1. hexagonal ZnTe (space group P6₃mc, No. 186): DFT (PBE) (remark: doubtful) theoretical bandgap 1.1 eV; vs experiment: ZnTe (P63mc): band gap = 2.3 eV (nanostructure, micro-photoluminescence of single nanowires at room temperature)
2. ordered NbWS₃.₅Se₀.₅ (space group P3m1, No. 156), ε_[11̄00] = -3%, uniaxial: DFT (LDA) theoretical bandgap 0.0 eV
3. anti-CdI2-type Ta₂C, ε_biax = +2% in the (0001) plane: MS2 theoretical bandgap 0.0 eV; vs experiment: unstrained Ta2C (P-3m1): band gap = 0 eV (a metal, no gap)
4. AlN (space group Fm-3m), -3% biaxial strain in the (001) plane, other dimensions held: GW (G0W0 from LDA) theoretical bandgap 6.3 eV; vs experiment: unstrained AlN (phase not stated): band gap = 6.3 eV (5 K)
5. KHAs₂O₆ (space group P2₁/c, No. 14), ε_biax = +3.6% in the (100) plane: HSE06@PBE theoretical bandgap 4.4 eV
6. HfGeO₄ (space group P4̄m2, No. 115), pressure: 5 GPa: HSE06@PBE theoretical bandgap 2.7 eV
7. TaNbN2 (space group C2/m), -1.6% uniaxial strain along [100]: DFT (PBE) theoretical bandgap 0.0 eV
8. Cu₃Sn (space group P6̄m2, No. 187): PBEsol+D3 theoretical bandgap 0.0 eV; vs experiment: Cu3Sn (phase not stated): band gap = 0 eV (a metal, no gap)